Computed values

* YInN2 in R-3m: SCAN theoretical band gap 2.1 eV
* InGa₂AlO₆ in Cm: DFT-r2SCAN volume 11 Å³ per atom
* WZ indium phosphide, uniaxial strain ∥ [11̄00]: -0.8%: DFT-PBEsol theoretical band gap 0.6 eV [measured: InP (P63mc): band gap 1.42 eV (nanostructure, 300 K, photoluminescence)]
* HfSn₃O₈ in P4̄m2: DFT-r2SCAN (remark: doubtful: it includes the strain energy of another functional's geometry) energy of formation -2.3 eV per atom